According to r²SCAN, Cu2CdI4 (space group I-42m) has a high-frequency dielectric constant ε_∞ (r2SCAN) of 5.15. According to GGA-PBEsol, Si displaced from its lattice site in Si strained by +2% has a volume change due to lattice relaxation around the pair of -13.5 Å3. At the r²SCAN level, GdRhSi3 (space group I4mm, no. 107) shows a mass density of 6.73 g/cc, a decomposition energy (negative if stable) of -11 meV per atom, an atomisation energy per atom of 5.50 eV atom⁻¹ and a D(E_F) of 0.31 per eV per atom. At the GGA-PBE level, the AuCu3-type Sn3Th(1 1 1) surface shows a surface energy σ of 0.57 J m-2. According to GGA-PBE, the Ba2In3La7O3(0 1 0) surface (space group Cmmm, no. 65) has a surface energy σ of 0.55 J m-2. At the r²SCAN level, N2NaRe (space group P63/mmc, no. 194) shows a theoretical energy gap of 0.25 eV. According to VASP (LDA), the junction in Si obtained by diffusing As from a 30 nm surface layer at 1×10²¹ cm⁻³ into a substrate with 1×10¹⁸ cm⁻³ B for 0.012 s at 1250 °C with 2 times as many interstitials has a junction movement during drive-in of 4.89 nm, a sheet resistance R_sq of 178 Ω/sq, a slope of the dopant profile at the junction of 0.637 nm/decade and an active surface doping concentration of 25.1 10¹⁹ cm⁻³. At the RPBE level, the (111) surface of Cu6GaAl (space group Fm-3m) (remark: on the Cu3Al side of (111), nearest to Al and Cu) shows a DFT-RPBE energy of side-by-side H2 dissociation products of 0.31 eV. At the r2SCAN+rVV10 level, Cl4Cs5Te (space group I4/m, no. 87) shows a V/N of 36.6 Å^3/atom. According to r²SCAN, Ge3Hf2Sb (space group Cmcm, no. 63) has a V/N of 19.2 Å^3/atom. According to r²SCAN, KPt2Th (space group Pmmn, no. 59) has a mass density of 10.18 g/cc, a decomposition energy (negative if stable) of 158 meV per atom, an atomisation energy per atom of 5.37 eV atom⁻¹ and a D(E_F) of 0.39 per eV per atom. At the HSE06 level, Cu5NaS3 (space group P6322, no. 182) shows a theoretical energy gap of 0.00 eV. Experimentally, Cu5NaS3 (P6322) has an optical gap of 0.49 eV (hydrothermally synthesised, diffuse reflectance). At the r2SCAN+U level, O1-CoO2 (space group P-3m1) shows a mass density of 4.80 g/cc and a decomposition energy (negative if stable) of 187 meV per atom. According to r2SCAN+rVV10, the (100) surface of KLiAu2O4 (space group Pmmm) has an ionization energy (IE) calculated with a semilocal XC functional of 3.92 eV and an EA (semi-local DFT) of 2.33 eV. At the r²SCAN level, CaLu2O4 (space group Fd-3m, no. 227) shows a theoretical energy gap of 4.24 eV. At the DD-RSH-CAM level, Cl4Li2Mg (space group Cmmm, no. 65) shows a theoretical difference between the lowest direct and fundamental band gaps (E_dir − E_g) in DD-RSH-CAM of 0.00 eV. At the rev-vdW-DF2 level, Br6Ca2Hg (space group C2/m, no. 12) shows a ΔE_f of -1.53 eV atom⁻¹. According to r²SCAN, CNi2Ta4 (space group Fd-3m, no. 227) has a mass density of 14.47 g/cc, a decomposition energy (negative if stable) of -4 meV per atom, an atomisation energy per atom of 7.43 eV atom⁻¹ and a D(E_F) of 0.88 per eV per atom. According to VASP (PBEsol), GaAs with 20% InAs, doped with 10^19.6 cm⁻³ Be, grown at 900 °C with anion share 0.62 and 10^−1 bar of hydrogen, annealed at 725 °C (remark: in holes, at the solubility limit) has a doping limit in cm⁻³ (log10) of 20.76. At the r2SCAN+rVV10 level, InSe16Sm7Tl8 (space group R-3m, no. 166) shows a ΔE_f of -1.46 eV atom⁻¹. At the r²SCAN level, interstitial oxygen in CaFe2O4-type BaGd2O4 shows an O binding energy (one added atom) of -0.19 eV, a relaxation volume Ω_rel of an interstitial oxygen atom of 8.3 Å3 and a net spin moment change of the simulation cell after inserting one oxygen atom of 0.00 μB. At the r2SCAN+rVV10 level, AlOCl (space group Pmmn) shows a self-trapping energy of the hole polaron of 0.77 eV and a hole polaron level depth (ε_pol − E_VBM) of 2.45 eV. According to r²SCAN, Be4KNdP4 (space group P-3m1, no. 164) has a mass density of 3.26 g/cc and a D(E_F) of 0.143 per eV per atom. According to r²SCAN, Cu2P2ScTl (space group P-3m1, no. 164) has a magnetic moment per atom of 0.00 μB per atom. At the r²SCAN level, half-Heusler NiSnTi shows a ΔE_f of -0.58 eV atom⁻¹. At the DFT code (PBEsol) level, TiN: the TiN(001) surface with 1 N, 1 Si and 1 Ti added, structure 2f2491 shows a total energy change from the initial state of -3.84 eV. According to r2SCAN with broken-symmetry determinants, NV⁻ in 3C-SiC with side C+C+C at (−2, −2, +1)% strain has a singlet energy relative to the triplet of 0.17 eV. According to HSE06, BaO8P2Sn (space group C2/m, no. 12) has a theoretical energy gap of 5.94 eV. When BaO8P2Sn (C2/m) is measured, the optical gap is 3.65 eV (UV absorption edge, UV-Vis absorption). According to r²SCAN, BaCu3Zn2 (space group P6/mmm, no. 191) has a mass density of 7.13 g/cc, a decomposition energy (negative if stable) of 80 meV per atom, an atomisation energy per atom of 2.83 eV atom⁻¹ and a D(E_F) of 0.45 per eV per atom. According to r²SCAN, DyLuS3 (space group Pnma, no. 62) has a bulk modulus K of 90 GPa. At the r2SCAN+U level, CoLuO3 (space group P21/m, no. 11) shows a V/N of 10.9 Å^3/atom. As measured, CoLuO3 (Pnma) has a volume of 10.01 Å³/atom (diffraction). According to r²SCAN, Mg2Rh2U (space group I4/mmm, no. 139) has a ΔE_f of -0.48 eV atom⁻¹.